DFT results

BiPd in P63/mmc, (10-10)-oriented surface, 7.4 Å film | PBE | DOS within ~0.2 eV of EF: 0.783 states/eV per atom
Fe4Pt4Ni3Pd in P1 | EAM (force field) | Voigt–Reuss–Hill shear modulus: 49.31 GPa | isotropic Young's modulus in the Voigt–Reuss–Hill (VRH) scheme: 136.2 GPa | highest phonon frequency at q = 0 for the cell used in the calculation: 268.9 1/cm | enthalpy of mixing ΔH_mix from the Cm end members FePtNi and FePtPd: 2.028 meV/atom | Poisson's ratio (Voigt–Reuss–Hill average): 0.381 | longitudinal wave speed cL in a polycrystal: 4.231 km/s
GeBiTe2 in R-3m | PET-OMAD-S (machine-learned potential) | compression modulus: 52 GPa
Pd2PtCo3O6 in C2/m, (100)-oriented surface, 9.8 Å film | PBEsol | DOS within ~0.2 eV of EF: 0.560 states/eV per atom
Ag2AlGaTe4 in I-4, Si substituting for Al, 1 in 4 | PET-OMat-S+D3(BJ) (machine-learned potential) | substitution energy: 1.62 eV
BaCu2Se2 in I4/mmm | PBEsol | cell length a: 3.992 Å | cell length c: 12.93 Å [measured: a = 4.04, c = 13.185 Å (diffraction)]
Cd2Zn2S3Te in P3m1, (11-20)-oriented surface, 6.1 Å film | PBEsol+D3 | calculated Eg^dir: 1.894 eV
NbSe2 in P63/mmc, isolated sheet, 1 layer | PBE+D3(BJ) | DOS within ~0.2 eV of EF: 0.692 states/eV per atom
1T-TaS2 in P-3m1, sheet, 3 layers | PBE+D3(BJ) | avg. NN distance rNN: 2.468 Å | vertical height h between the lowest and highest atoms: 14.69 Å | mean spacing of neighbouring layers: 5.798 Å
In3GaTe2Se2 in P3m1, Ge substituting for In (next to 1 In and 3 Te), 1 in 12 | r2SCAN+rVV10 (remark: doubtful: the moment doesn't fit the electron count, so bands are partly filled on this k-mesh) | M_tot per cell: 0.658 μ_B | maximum spin magnetic moment on a single atom: 0.073 μ_B
B1 PbSe, (001)-oriented surface, 9.3 Å film | PBE | calculated Eg^dir: 0.812 eV [measured: bulk PbSe (rocksalt, Fm-3m): smallest direct gap 0.29 eV (300 K)]
PtAl, (001)-oriented film, about 7 Å thick, with Ge for the outermost Al | r²SCAN | vacuum work function: 4.67 eV
CoCuAl2, (110)-oriented film, about 10 Å thick, with Ni for the outermost Al | PBEsol | vacuum work function: 4.96 eV
FeNiB2 in Pmn21 | PET-OMat-S (machine-learned potential) | volume per atom: 7.9 Å³/atom
Ta3NbP4 in C2 | PBEsol | compression modulus: 215 GPa
Ba2CdAs2 in Cmc21, (100) surface, 4.6 Å film | r²SCAN | calculated Eg^dir: 1.292 eV
Ga2AlP3 in I-4m2, (100)-oriented surface, 5.8 Å film | HSE06@PBE | E_vac − E_CBM: 4.87 eV
MgZnO2 in R-3m, neutral vacant Mg site, 28-atom cell, from the pure elements | PBE | E_f: 6.97 eV
TiNbO4 in P-421m, (100) surface, 7.0 Å film | LDA (remark: doubtful) | DOS within ~0.2 eV of EF: 0.230 states/eV per atom
theta-TaN, (11-20)-oriented surface, 10.2 Å film | PBEsol | vacuum work function: 4.48 eV [measured: TaN (phase not stated): work function 4.3 eV (film, approximate, gate metal)]
HgMgSeTe in R3m, (11-20)-oriented surface, 9.0 Å film | PBE+D3(BJ) | E_vac − E_CBM: 3.77 eV
Pt3TeSe5 in P3m1, neutral vacant Se site (site 5 of 5), 36-atom cell | PBE | DOS within ~0.4 eV of EF: 0.322 states/eV per atom
Fe2Co in Fmmm, (001)-oriented surface, 18.1 Å film | PET-OMat-S (machine-learned potential) | γ_surf: 2.53 J/m^2
Sc6Al3InN10 in Amm2 | mBJ | CBM effective mass: 0.40 m_0
AlNbN2Br2 in Pm, isolated sheet, 2 layers | PBE+D3(BJ) | cleavage energy Ecl: 0.38 J/m^2
wurtzite CdO, neutral Xe interstitial, 36-atom cell, O-rich | MACE-MPA-0+D3(BJ) (machine-learned potential) | E_f: 3.26 eV
stishovite (SiO2) in P42/mnm, (001)-oriented surface, 6.7 Å film | PBE+D3(BJ) (remark: doubtful: it includes the strain energy of another functional's geometry) | γ_surf: 3.11 J/m^2 [measured: SiO2 (amorphous, fused silica): mean surface energy 0.3 J/m² (approximate, solid-vapour)]
GeSi4 in R3m | PBE | calculated largest Eg near the Fermi energy: 0.620 eV | calculated ε(lowest unoccupied) − ε(highest occupied): 0.620 eV [measured: Si0.8Ge0.2 (alloy, amorphous): optical gap 1.62 eV (film, hydrogenated (a-Si1-xGex:H), glow discharge)]
IrRhPt6 in P-6m2 | r²SCAN | cell length a: 5.464 Å | cell length c: 4.658 Å
GeSnO4 in Cmmm, (010) surface, 6.6 Å film | PBE | γ_surf: 0.81 J/m^2
Ga5P4Sb in I-4m2, (100)-oriented surface, 3.9 Å film | PBEsol | avg. NN distance rNN: 2.312 Å | geometric slab thickness excluding atomic radii: 7.361 Å | smallest interatomic separation: 2.275 Å
Ta5VC6 in C2/m, (100)-oriented surface, 6.6 Å film | PBEsol (remark: doubtful: it includes the strain energy of another functional's geometry) | γ_surf: 1.62 J/m^2